First-principles data

GAM gives MgLa2SiS6 in R-3 a reciprocal of the direction-averaged inverse hole effective mass of 0.631 m_0, a Hill shear modulus of 17.03 GPa, a Young's modulus (Voigt–Reuss–Hill average) of 46.41 GPa, a C11 of 95.85 GPa and a C12 of 51.62 GPa.

DFT (r2SCAN) predicts that CaAg2S2 in I41/amd (remark: doubtful) has a reciprocal of the direction-averaged inverse hole effective mass of 0.425 m_0.

rev-vdW-DF2 gives orpiment (arsenic(III) sulfide) (-2% isotropic strain within the (010) plane) a reciprocal of the direction-averaged inverse hole effective mass of 0.674 m_0, an E_strained − E_unstrained of 5.303 meV per atom and a mean in-plane stress σ∥ (positive = tensile) of -1.889 GPa.

DFT (r2SCAN) gives RaAs2O6 in P-31m (under uniaxial strain of +2.4% in the [1-100] direction, other dimensions fixed) (remark: doubtful) a reciprocal of the direction-averaged inverse hole effective mass of 2.432 m_0.

HSE12s gives C5H4N2O2 in P21/m (remark: doubtful) a reciprocal of the direction-averaged inverse hole effective mass of 6.427 m_0.

DFT (r2SCAN) gives Ba2CdB2O6 in R-3m a reciprocal of the direction-averaged inverse hole effective mass of 1.489 m_0.

optB88-vdW gives C6H9N3S2 in P21 (remark: doubtful) a reciprocal of the direction-averaged inverse hole effective mass of 3.316 m_0.

DFT (LDA) gives Mg6STe5 in P3m1 a reciprocal of the direction-averaged inverse hole effective mass of 0.552 m_0.

DFT-PBEsol predicts that alpha-zinc pyrovanadate (remark: doubtful) has a reciprocal of the direction-averaged inverse hole effective mass of 2.093 m_0.

DFT (r2SCAN) gives C5H5BrClN in Pca21 (remark: doubtful) a reciprocal of the direction-averaged inverse hole effective mass of 4.453 m_0.

r²SCAN+D3(BJ) gives InGaAlSe3 in Cm a reciprocal of the direction-averaged inverse hole effective mass of 1.371 m_0.

r²SCAN+rVV10 gives Pb3Sb2O8 in C2/m ((001)-plane biaxial strain: +3%, cell clamped out of plane) (remark: doubtful) a reciprocal of the direction-averaged inverse hole effective mass of 1.516 m_0.

DFT-PBEsol gives K4CuAgSbBi in Cm (ε_[001] = +1%, uniaxial) a reciprocal of the direction-averaged inverse hole effective mass of 1.285 m_0, an E_strained − E_unstrained of 0.144 meV per atom and a uniaxial tensile stress (negative in compression) of 0.175 GPa.

DFT-PBEsol predicts that corundum-type gallium(III) oxide (+1.2% isotropic strain within the (10-10) plane) (remark: doubtful) has a reciprocal of the direction-averaged inverse hole effective mass of 1.283 m_0.

r²SCAN+D3(BJ) gives AsAt3 in R-3 a reciprocal of the direction-averaged inverse hole effective mass of 0.786 m_0, a Hill shear modulus of 9.24 GPa, a Young's modulus (Voigt–Reuss–Hill average) of 22.73 GPa, a C11 of 33.24 GPa and a C12 of 7.48 GPa.

hybrid DFT (HSE06) gives NaAl2S3I in Cm (remark: doubtful) a reciprocal of the direction-averaged inverse hole effective mass of 0.725 m_0.

HSE06+D3 gives N in P63/mmc (-1% biaxial strain in the (0001) plane) (remark: doubtful) a reciprocal of the direction-averaged inverse hole effective mass of 3.324 m_0.

DFT-PBEsol gives YSc6InN8 in C2/m (+2% biaxial strain in the (001) plane) a reciprocal of the direction-averaged inverse hole effective mass of 0.382 m_0, an E_strained − E_unstrained of 11.42 meV per atom and a mean in-plane stress σ∥ (positive = tensile) of 7.658 GPa.

DFT-PBEsol gives ordered ZnSiSb0.5P0.5As in C2 a reciprocal of the direction-averaged inverse hole effective mass of 0.154 m_0.

DFT (r2SCAN) predicts that titanite-type CaGe2O5 in C2/c (+2.4% biaxial strain in the (100) plane, other dimensions held) (remark: doubtful) has a reciprocal of the direction-averaged inverse hole effective mass of 2.933 m_0.

DFT-PBEsol gives Li3BrI2 in Imm2 (remark: doubtful) a reciprocal of the direction-averaged inverse hole effective mass of 1.159 m_0.

r²SCAN+rVV10 gives CoSCl in C2/m (remark: doubtful) a reciprocal of the direction-averaged inverse hole effective mass of 2.475 m_0.

r²SCAN+D3(BJ) gives C3H4I2O2 in P21/c (1 GPa) a reciprocal of the direction-averaged inverse hole effective mass of 1.790 m_0.

DFT-PBEsol predicts that bismuth(III) selenide in P31c ((10-10)-plane biaxial strain: +2%, cell clamped out of plane) has a reciprocal of the direction-averaged inverse hole effective mass of 0.389 m_0, an E_strained − E_unstrained of 3.687 meV per atom and a mean in-plane stress σ∥ (positive = tensile) of 1.008 GPa. As measured, unstrained Bi2Se3 (R-3m) has a hole mass of 0.125 m_e.

DFT-PBEsol predicts that GaAl2B2P5 in R3m has a reciprocal of the direction-averaged inverse hole effective mass of 0.354 m_0 and a median optical transition energy of 4.820 eV.

DFT-PBEsol gives calcium squarate in I41/amd (remark: doubtful) a reciprocal of the direction-averaged inverse hole effective mass of 2.852 m_0.

DFT-PBEsol gives LuOH in F-43m a reciprocal of the direction-averaged inverse hole effective mass of 1.620 m_0, a Hill shear modulus of 81.91 GPa, a Young's modulus (Voigt–Reuss–Hill average) of 206.4 GPa, a C11 of 267.0 GPa and a C12 of 81.74 GPa.

BEEF-vdW gives epsilon-indium(III) sulfide (+3.6% [11-20]/[1-100] shear strain) (remark: doubtful) a reciprocal of the direction-averaged inverse hole effective mass of 0.697 m_0.

DFT (r2SCAN) predicts that CaPb2Te3 in Immm (ε_[010] = -0.5%, uniaxial) has a reciprocal of the direction-averaged inverse hole effective mass of 0.183 m_0, an E_strained − E_unstrained of 0.302 meV per atom and a uniaxial tensile stress (negative in compression) of -0.542 GPa.

DFT-PBEsol gives Al3B4N7 in R3m (ε_[11-20] = +0.5%, uniaxial) a reciprocal of the direction-averaged inverse hole effective mass of 0.950 m_0, an E_strained − E_unstrained of 0.222 meV per atom and a uniaxial tensile stress (negative in compression) of 2.002 GPa.

r²SCAN+D3(BJ)-ATM gives ordered CuIn0.5Ga0.5O2 in P-6m2 (remark: doubtful) a reciprocal of the direction-averaged inverse hole effective mass of 3.188 m_0.

DFT (r2SCAN) gives orthorhombic GeS in Pnma a reciprocal of the direction-averaged inverse hole effective mass of 1.031 m_0 and a median optical transition energy of 4.416 eV. As measured, GeS (Pnma) has a hole mass of 1.59 m_e (orthorhombic layered, along b, 77 K, ARPES).